At the HSE level, Ba3GeSe4 (P4/mmm) (on the lattice of Ba3GeS4) shows a calculated smallest direct gap of 1.659 eV and a median energy of the optical transitions of 4.568 eV.
At the vdW-DF3-opt2 level, Ge3S2Te4 (P3m1, no. 156) (at a pressure of 2 GPa) shows a density of states within about 0.2 eV of the Fermi level of 0.640 states/eV per atom.
At the GGA-PBEsol level, L12 CrPt3 (Pm-3m, no. 221) (biaxially strained by -3% in the (110) plane) shows a volume of 14.0 Å³ per atom. When unstrained CrPt3 (Pm-3m) is measured, the volume is 14.52 Å³/atom (diffraction).
At the r²SCAN0 level, FeS6F2 (P-1, no. 2) (spin-restricted) shows a calculated band gap of 3.02 eV.
At the GGA-PBEsol level, Sc4AgHg2In (R-3m, no. 166) shows a density of states within about 0.2 eV of the Fermi level of 1.102 states/eV per atom.
At the r²SCAN+D3(BJ) level, O1-nickel dioxide (P-3m1, no. 164) shows a mean electron effective mass of 0.84 electron masses.
According to PET-OMat-S (machine-learned potential), Y5Ti3N8 (R-3m, no. 166) (+0.8% [1-100] uniaxial strain) has a volume of 12.6 Å³ per atom.
At the sX-LDA level, C6H14F2N2O10Sn2 (P-1, no. 2) (at a pressure of 1 GPa) shows a calculated band gap of 3.61 eV.
According to r²SCAN, AgPS2 (P4mm, no. 99) has a lowest optical phonon at the zone centre (negative if imaginary) of -277.8 cm⁻¹.
At the MACE-MPA-0 (machine-learned potential) level, Mg2SiSe4 (P-3m1, no. 164) (remark: without LO-TO splitting) shows a highest zone-center phonon frequency of 426 cm⁻¹.
According to GGA-PBEsol, AuCo2Sn2 (Pmma, no. 51) has a density of states within about 0.2 eV of the Fermi level of 0.658 states/eV per atom, a spin polarisation near the Fermi level of -16.44 % and a largest spin moment on one atom of 0.359 μB.
At the GGA-PBEsol level, full-Heusler MnFe2Si (biaxially strained by -2% in the (001) plane) shows a density of states within about 0.2 eV of the Fermi level of 0.844 states/eV per atom, a mean Fermi velocity of 1.405 10⁵ m/s, a spin polarisation near the Fermi level of 95.92 %, a largest spin moment on one atom of 2.356 μB, a magnetocrystalline anisotropy (positive for an easy axis) of -0.012 meV/atom and a magnetocrystalline anisotropy per volume (positive for an easy axis) of -0.185 MJ/m³.
At the rev-vdW-DF2 level, TlInCl6 (C2, no. 5) (biaxially strained by -2.4% in the (001) plane) (remark: doubtful) shows a hole mass (harmonic mean over directions) of 2.212 m_e.
At the vdW-DF-C09 level, In2ScPd3 (P4/mmm, no. 123) shows a density of states within about 0.2 eV of the Fermi level of 0.461 states/eV per atom.
According to r²SCAN, C14H18Br2At2N2 (P-1, no. 2) (at a pressure of 1.5 GPa) has a calculated band gap of 2.53 eV.
At the r²SCAN level, HgCd3S3Te (R3m, no. 160) shows a bulk modulus of 54 GPa.
At the GGA-PBEsol level, Mn3Fe3PdNi (Cmcm, no. 63) (at a pressure of 1.5 GPa) shows a density of states within about 0.4 eV of the Fermi level of 1.144 states/eV per atom, a spin polarisation near the Fermi level of 15.20 % and a largest spin moment on one atom of 2.902 μB.
According to GGA-PBEsol, In3GaAl2Sb6 (C222, no. 21) has a calculated smallest direct gap of 0.199 eV.
At the HSE06+D3(BJ) level, C29H23OP (Cc, no. 9) (at a pressure of 0.5 GPa) (remark: doubtful: the cell isn't fully relaxed; without LO-TO splitting) shows a highest zone-center phonon frequency of 3241 cm⁻¹.
According to PET-MAD-S 1.6 (machine-learned potential), In5P3Sb2 (Imm2, no. 44) (biaxially strained by +4.5% in the (001) plane) has a volume of 30.0 Å³ per atom.
At the r²SCAN level, galena (lead sulfide) (biaxially strained by +0.5% in the (110) plane) (remark: without LO-TO splitting) shows a highest zone-center phonon frequency of 48 cm⁻¹. Experimentally, unstrained PbS (Fm-3m) has a highest zone-centre phonon of 65 cm⁻¹ (at 300 K).
At the r²SCAN level, HfZr (P-6m2) shows a volume of 22.9 Å³ per atom.
According to GGA-PBEsol, Ta5Os (P4/mmm, no. 123) has an elastic constant C33 of 338.7 GPa, an elastic constant C44 of 114.4 GPa, a Poisson's ratio (Hill average) of 0.326, a longitudinal speed of sound in a polycrystal of 4.550 km/s, a transverse speed of sound in a polycrystal of 2.313 km/s and an elastic Debye temperature of 300.5 K.
According to r²SCAN, Nb6MoPd (Cmmm, no. 65) (at a pressure of 12 GPa) has a lattice constant a of 6.370 Å, a lattice constant b of 12.72 Å, a lattice constant c of 3.228 Å, a density of 9.647 g/cm³, a mean distance to the nearest neighbour of 2.751 Å and a shortest distance from Nb to its first shell of neighbours of 2.736 Å.
At the r²SCAN level, ZrGa12 (Fm-3m, no. 225) shows a volume of 22.0 Å³ per atom.
At the SCAN+rVV10 level, SrZnSi (P-6m2, no. 187) (lattice parameters set to LaZnSi values) shows a density of states within about 0.2 eV of the Fermi level of 0.322 states/eV per atom and a mean Fermi velocity of 4.006 10⁵ m/s.
According to HSE, Rb2Ge3Te5 (C2/m, no. 12) has a calculated band gap of 0.29 eV.
At the PET-MAD-S 1.6 (machine-learned potential) level, ScInB2N4 (P4/mmm, no. 123) shows a volume of 9.7 Å³ per atom.
According to r²SCAN, RuCo2Ni (Cm, no. 8) (biaxially strained by +3% in the (010) plane) has a net magnetic moment of 1.25 μB per atom.
According to rVV10, C12H10Cl2ZnN2O4 (P-1) has a formation energy of -0.48 eV per atom.
At the AM05 level, MgCuSTe (P4/mmm, no. 123) shows a density of states within about 0.2 eV of the Fermi level of 0.420 states/eV per atom and a mean Fermi velocity of 5.285 10⁵ m/s.
According to HSE, AgAlTiS4 (C2, no. 5) has a calculated band gap of 2.09 eV.